Simulation summary

Experiment gives Si2ON2 (Cmc21) a volume of 11.76 Å³/atom (diffraction). Within rVV10, sinoite (Si2ON2) is found to have a mean atomic volume of 12.1 Å³/atom.
Within RPBE, Ba6Ge25 clathrate is found to have a mean atomic volume of 27.2 Å³/atom.